DFT results

orthorhombic NbWO4 (space group #65), +2.4% biaxial strain in the (001) plane
functional: DFT-PBEsol
mean density of states in a window of roughly ±0.2 eV centred on E_F: 0.494 states/eV per atom
E(ε) − E(0): 21.72 meV per atom
avg. in-plane stress (+ = tension): 12.85 GPa

FeB-type titanium monosilicide (space group #62), +1.6% uniaxial strain along [010]
functional: PET-OMat-S (machine-learned potential)
E(ε) − E(0): 2.271 meV per atom
σ_uniaxial (tensile > 0): 3.104 GPa

tetragonal TaAlN (space group #129)
functional: DFT-PBEsol
mean density of states in a window of roughly ±0.2 eV centred on E_F: 0.360 states/eV per atom

hexagonal NdAuCd (space group #194)
functional: DFT-PBEsol
mean density of states in a window of roughly ±0.2 eV centred on E_F: 2.502 states/eV per atom
spin polarization near the Fermi level: 71.07 %
maximum atom-resolved spin moment: 3.166 Bohr magnetons

MnP-type iron arsenide
functional: MACE-MPA-0 (machine-learned potential)
mean atomic volume: 13 Å³ per atom
experiment: volume 13.82 Å³/atom (diffraction)

ordered SnS1.5Se0.5, two-dimensional crystal, on the lattice of W2S3Se
functional: DFT-PBEsol
mean density of states in a window of roughly ±0.2 eV centred on E_F: 0.250 states/eV per atom

monoclinic InGa4AlN6 (space group #8), +2% uniaxial strain along [100]
functional: DFT (LDA)
longest In–neighbour distance in the first coordination sphere: 2.114 Å
⟨ε_⊥⟩: -0.545 %

monoclinic HfZr4TiN6 (space group #8), -3.6% biaxial strain in the (100) plane, other dimensions held
functional: DFT-PBEsol
mean density of states in a window of roughly ±0.4 eV centred on E_F: 0.275 states/eV per atom

trigonal MgAl2CGe (space group #156)
functional: BLYP
calculated VBM–CBM gap: 0.0 eV

trigonal Al3P2As (space group #156)
functional: DFT (LDA)
ΔE_f: -0.6 eV atom⁻¹

wurtzite aluminum antimonide
functional: HSE06@PBE
calculated minimum direct energy gap: 1.583 eV
experiment: AlSb (F-43m): smallest direct gap 2.3 eV (300 K)

cubic perovskite strontium hafnate
functional: MACE-MPA-0 (machine-learned potential)
mean atomic volume: 14 Å³ per atom

zinc-blende cadmium sulfide (space group #216), +1.5% uniaxial strain along [111]
functional: RPBE
mean atomic volume: 27 Å³ per atom
experiment: unstrained CdS (F-43m): volume 24.81 Å³/atom (diffraction)

trigonal Sc3B5N8 (space group #156)
functional: PBE+D3(BJ)
mean atomic volume: 10 Å³ per atom

orthorhombic Nb4CN3 (space group #65), +1.12% shear strain between [001] and [010]
functional: r2SCAN+rVV10
mean density of states in a window of roughly ±0.2 eV centred on E_F: 0.377 states/eV per atom

hexagonal ordered In0.5Ga0.5S0.5Se0.5 (space group #187)
functional: PBE+D3
mean atomic volume: 26 Å³ per atom

montroydite (mercuric oxide)
functional: PBEsol+D3(BJ)
calculated minimum direct energy gap: 1.430 eV

monoclinic Ru3AuAlB7 (space group #6), +1% biaxial strain in the (001) plane
functional: DFT-PBEsol
mean atomic volume: 10 Å³ per atom

monoclinic YAl3N4 (space group #6)
functional: DFT-PBEsol
ρ: 3.875 g cm⁻³
average nearest-neighbor distance: 1.917 Å
a-axis length: 5.144 Å
b-axis length: 3.262 Å
c-axis lattice parameter: 5.770 Å
interaxial angle β in the conventional cell: 90.96 degrees

MoSSe, two-dimensional crystal
functional: rSCAN
conduction band minimum below the vacuum level: 4.3 eV

ordered W0.5Mo0.5S2, two-dimensional crystal, +2.25% biaxial strain in its plane
functional: DFT-PBE
valence band maximum below the vacuum level: 5.7 eV

monoclinic PdNiSi2 (space group #11)
functional: PET-OMat-S (machine-learned potential)
mean atomic volume: 14 Å³ per atom

GeSi2 (space group I-4m2), -1% biaxial strain in the (001) plane
functional: Tersoff (force field)
mean atomic volume: 21 Å³ per atom

PdPtS4O10 (space group P-1), on the lattice of PdPtSe4O10
functional: rVV10
electron effective mass m*: 2.76 m₀